First-principles data

## Bi1 Cs5 O3 Ta1 [Cmc21, No. 36]
r²SCAN+rVV10 results
mean atomic volume: 43 A^3/atom

## Cu1 S2 Sc1 [P3m1, No. 156], H at an interstitial site (H_i)
r²SCAN+rVV10, against HSE06's band edges results
depth of the donor charge transition level from the CBM: 0.75 eV
acceptor level above the VBM: 1.11 eV
deepest defect energy level (above the VBM or below the CBM, whichever is closer): 0.75 eV

## As1 Hf4 Ir2 Pd2 Sb1 Sn2 [Pm, No. 6], (001) facet
DFT-r2SCAN results
surface energy: 1.4 J/m2

## Be1 Mo1 Ti2 [P4/mmm, No. 123]
DFT-r2SCAN results
bulk modulus B: 137 GPa

## Cd1 O4 Sr3 [I-43m, No. 217]
DFT-HSE06 results
theoretical minimum direct band gap: 3.87 eV

## Pt9 Rh24 Ta7 [P-6m2, No. 187]
DFT-r2SCAN results
remark: the magnetic order is undecided
net magnetization: 0.0 Bohr magnetons per atom

## KCuSi4O9 [C2/m]
DFT-r2SCAN results
ρ: 2.54 g/cm^3
E_compound − E_competing phases: 56 meV per atom
E_coh: 5.88 eV per atom

## Mo1 N7 Ta6 [P31, No. 144]
DFT-r2SCAN results
ΔEf: -1.2 eV per atom

## Ga3 Rh10 Ti7 [C2/m, No. 12]
DFT-r2SCAN results
bulk modulus B: 207 GPa

## SrLaAlVO6 [I-4]
r²SCAN+U results
net magnetization: 0.0 Bohr magnetons per atom

## Ca1 Mg1 Nb1 O6 Y1 [P21, No. 4]
DFT-HSE06 results
theoretical minimum direct band gap: 5.49 eV
theoretical fundamental gap including spin–orbit effects: 5.42 eV

## Cr1 Ga1 S3 [P3c1, No. 158]
r²SCAN+rVV10 results
ρ: 3.64 g/cm^3
E_compound − E_competing phases: 30 meV per atom
E_coh: 4.12 eV per atom

## Na3 O1 Sb1 [P21, No. 4], (101) facet
r²SCAN+rVV10 results
surface energy: 0.6 J/m2

## AgGaTe2 [P-4m2]
DFT-r2SCAN results
net magnetization: 0.0 Bohr magnetons per atom

## Bi1 I2 Li1 Te1 [P3m1, No. 156]
r²SCAN+rVV10 results
ΔEf: -0.7 eV per atom

## Ba6Hf5TiO18 [Amm2], (111) surface
DFT-r2SCAN results
surface energy: 1.4 J/m2

## Al1 In1 P2 [P-4m2, No. 115]
a search for surface states (r²SCAN) results
remark: may differ on a face or cut of like energy
theoretical extension of empty surface states into the gap from the conduction band edge: 0.63 eV
theoretical energy by which filled surface states extend into the bandgap: 0.04 eV
theoretical total extent of surface states into the band gap: 0.66 eV

## Co1 N1 Ni2 [Cmmm, No. 65]
DFT-r2SCAN results
largest atom-resolved magnetic moment: 2.13 μ_B
μ0M: 0.00 T
abs(P(EF)): 0.00 %
ferromagnetic stabilization energy relative to the lowest competing magnetic order: -9 meV per magnetic atom

## As1 La1 S1 [Pnma, No. 62]
r²SCAN+rVV10 results
ρ: 5.68 g/cm^3
E_coh: 5.39 eV per atom

## Cd1 Na2 Se4 Si1 [Pc, No. 7]
DFT-r2SCAN results
bulk modulus B: 30 GPa

## Ga1 Hf3 Si2 [Cmcm, No. 63]
DFT-r2SCAN results
average energy of a set of vacancies: 2.49 eV

## Cd3 Nb4 O14 Zn1 [C2, No. 5], (21-1) facet
DFT-PBEsol results
surface energy: 0.9 J/m2

## YTiSb [P4/nmm]
r²SCAN+rVV10 results
net magnetization: 0.0 Bohr magnetons per atom

## Hf3InN [Pm-3m], (100) surface
DFT-r2SCAN results
surface energy: 1.5 J/m2

## Al1 B1 Ca1 O4 [Pnma, No. 62]
PBEsol ΔSCF, scaled to measurement results
est. first 4f-to-5d transition energy of Ce(III) in absorption: 3.50 eV

## Ag4PbHgZn4(AsO4)6 [C2]
DFT-r2SCAN results
bulk modulus B: 108 GPa

## Ca1 In1 N1 [P63mc, No. 186]
r²SCAN+rVV10 results
theoretical minimum direct band gap: 1.68 eV

## B1 Be6 Cl3 F12 [R3m, No. 160], (21-31) facet
DFT-r2SCAN results
surface energy: 0.4 J/m2

## Al2 Ba1 Zn3 [Pnma, No. 62]
DFT-r2SCAN results
mean atomic volume: 20 A^3/atom

## In4 O12 Sn3 [P-1, No. 2]
DFT-r2SCAN results
me*: 0.21 m0

## Hf1 N2 Sn1 [R-3m, No. 166]
DFT-r2SCAN results
bulk modulus B: 159 GPa

## Ir2 La2 O7 [Cmc21, No. 36]
DFT-r2SCAN results
remark: the magnetic order is undecided
largest atom-resolved magnetic moment: 0.43 μ_B
μ0M: 0.12 T
abs(P(EF)): 43 %
ferromagnetic stabilization energy relative to the lowest competing magnetic order: 1 meV per magnetic atom